We ran r²SCAN on orthorhombic Sn2PbCa3 in Cmcm and found that its chroma C* is 2, its CIE 1976 lightness (L*) is 75, its color coordinate a* is 1, its CIE b* is -2, its minimum plasma energy over polarizations is 2.34 eV and its R at 555 nm is 48 %. When vacancy-ordered double perovskite cesium hexachlorotellurate in Fm-3m is calculated with DD-r²SCANH with spin-orbit coupling, the difference between the lowest direct and fundamental band gaps (E_dir − Eg) in DD-r2SCANH is 0.24 eV. We ran HSE06 on rutile magnesium difluoride and found that its theoretical direct gap Eg^dir is 9.54 eV. When it is measured, the band gap is 12.4 eV (reflectance). When tetragonal LiRbS in P4/nmm is calculated with HSE06, the theoretical VBM–CBM gap is 3.95 eV. When orthorhombic Ti5MgSb2O16 in Cmmm is calculated with r²SCAN, the magnetization M is 0.00 μ_B/atom. When orthorhombic Ga6P5SCl in Pmn21 is calculated with HSE06, the theoretical direct gap Eg^dir is 2.42 eV. When LiHfRh2 in Fm-3m is calculated with PBEsol, the E_f is -0.66 eV per atom. We ran r²SCAN on tetragonal ZnFeRbAs2 in I-4m2 and found that its max. atomic moment is 3.28 Bohr magnetons, its μ0M is 0.00 T and its energy gain of the FM state over the most stable alternative spin configuration is -392 meV per magnetic atom.